Compound	Space group	System	Functional	Remark	Result	measured
tetragonal ordered FeTiTe0.5Se0.5	P-4m2, No. 115	-	r2SCAN+rVV10	-	ρ_calc 7.42 g/cm^3; energy above the convex hull of competing phases 280 meV per atom; cohesive energy E_c 4.58 eV/atom	-
rhombohedral NaTi4Ta5C8Sb2	R-3m, No. 166	-	r2SCAN meta-GGA	-	atomic volume 12.9 Å3/atom	-
TiGe2O4	P42/mbc	-	r2SCAN meta-GGA	-	average surface energy γ_avg of the Wulff particle 0.41 J m⁻²; largest {hkl} Wulff area fraction 56 %; flatness of the equilibrium crystal shape 1; elongation of the equilibrium crystal shape 2.47; Wulff shape sphericity Ψ 0.84; formation energy at a particle size of 5 nm -2.065 eV/atom	-
D019 WCo3	P63/mmc	(0001) surface	RPBE	-	E_ad of N using RPBE -0.69 eV	-
cubic Ca2MoH6	Fm-3m, No. 225	-	r2SCAN meta-GGA	-	highest magnetic moment on any atom 0.74 μB; saturation magnetic polarisation J_s 0.23 T; energy change from FM to the most stable non-FM ordering 20 meV per magnetic atom	-
rhombohedral NaDySe2	R-3m, No. 166	-	the study of doping limits (r2SCAN+rVV10, against HSE06's band edges)	-	n-type doping limit (E_CBM − E_F) -0.48 eV; p-type Fermi-level pinning energy above the valence-band maximum 0.21 eV; larger of the n-type and p-type doping limits 0.21 eV	-
RhTi2Te4	C2/m	-	r2SCAN meta-GGA	-	net magnetic moment μ 0.00 μ_B/atom	-
cubic Sc3TaC4	Pm-3m, No. 221	-	r2SCAN meta-GGA	-	bulk modulus B_0 207 GPa	-
hexagonal CuTaSe2	P63mc, No. 186	-	r2SCAN+rVV10	-	atomic volume 18.4 Å3/atom	-
tetragonal AgAu2TaSe4	P-42m, No. 111	(100) surface plane	r2SCAN+rVV10	-	surface energy per unit area 0.42 J m⁻²	-
trigonal Hf2Zr2Pb3B3	P3m1, No. 156	-	r2SCAN meta-GGA	the magnetic order is undecided	highest magnetic moment on any atom 0.08 μB; saturation magnetic polarisation J_s 0.03 T; absolute DOS spin polarization at E_F 22 %	-
triclinic Sr4Ru2TaWO12	P-1, No. 2	-	r2SCAN meta-GGA	-	atomic volume 12.5 Å3/atom	-
tetragonal Pd2AgHg	P4/mmm, No. 123	-	r2SCAN meta-GGA	-	atomic volume 16.7 Å3/atom	-
monoclinic Hg2CdTeSeS	Cc, No. 9	-	r2SCAN+rVV10	-	net magnetic moment μ 0.00 μ_B/atom	-
monoclinic MoFe7As16	P2/m, No. 10	-	r2SCAN meta-GGA	-	ΔH_f -0.11 eV/atom	-
monoclinic CsW2O6F	C2, No. 5	(001) surface plane	r2SCAN+rVV10	-	surface energy per unit area 0.24 J m⁻²	-
Rh4CdZnTe2	I4/mmm	(001) surface	r2SCAN meta-GGA	-	WF 4.32 eV	-
Ag2MoO4	Fd-3m	-	r2SCAN+rVV10	-	shear modulus μ 13 GPa; Young's modulus (Y) 38 GPa	-
tetragonal Li2BeO2	I-42d, No. 122	-	an optimally tuned hybrid	-	calculated E_gap 9.30 eV	-
monoclinic Li2CaMgAl2N4	Pc, No. 7	-	an estimate of Ce³⁺'s light (PBEsol ΔSCF and a learned potential's force constants)	-	estimated Stokes shift for trivalent cerium 0.17 eV; estimated PL linewidth of each Ce(III) doublet component at T = 300 K 178 meV	-
rhombohedral barium carbodiimide	R-3m, No. 166	(11-23) surface plane	r2SCAN+rVV10	perhaps lowered by a distortion	surface energy per unit area 0.37 J m⁻²	-
cubic Co2Pt6B	Fm-3m, No. 225	(111) surface plane	r2SCAN meta-GGA	-	surface energy per unit area 1.70 J m⁻²	-
orthorhombic molybdic anhydride	P212121, No. 19	-	r2SCAN+U	-	ρ_calc 4.53 g/cm^3; energy above the convex hull of competing phases -37 meV per atom	MoO3 (orthorhombic, Pnma): density = 4.692 g/cm³
cubic Na2Ba2Te3	I213, No. 199	-	r2SCAN+rVV10	-	calculated E_gap 2.55 eV	-
monoclinic Sc2V6O9	C2/m, No. 12	-	HSE06 hybrid DFT	-	net magnetic moment μ 0.00 μ_B/atom	-
orthorhombic nickel monophosphide	Cmcm, No. 63	(110) surface plane	the study of adsorption in HSE06+D4 (starting from r2SCAN's structures)	-	HSE06+D4 adsorption energy of hydrogen -0.72 eV; HSE06+D4 adsorption energy of sulfur -0.64 eV; difference in adsorption energies ΔE_ads(H) − ΔE_ads(S) from D4-corrected HSE06 -0.08 eV	-
weberite-type La3NbO7	Pnma, No. 62	-	an optimally tuned hybrid with spin-orbit coupling	-	calculated E_gap 5.22 eV	La3NbO7 (phase not stated): band gap = 3.9 eV (powder)
tetragonal Li2Co2Ga3	I4/mmm, No. 139	-	DFT (PBEsol)	-	bulk modulus B_0 57 GPa	-
orthorhombic Li2Ga2TiGeO8	P2221, No. 17	-	r2SCAN meta-GGA	-	ρ_calc 4.86 g/cm^3; energy above the convex hull of competing phases 13 meV per atom; cohesive energy E_c 5.24 eV/atom	-
monoclinic Sc2O2Te	P21/m, No. 11	-	DD-r2SCANH with spin-orbit coupling	-	calculated E_gap 1.97 eV	-
rhombohedral LiTiV2F15	R3c, No. 161	-	r2SCAN+U+rVV10	-	bulk modulus B_0 21 GPa	-
cubic Pt3CuBe4	Im-3m, No. 229	-	MS2	-	atomic volume 10.8 Å3/atom	-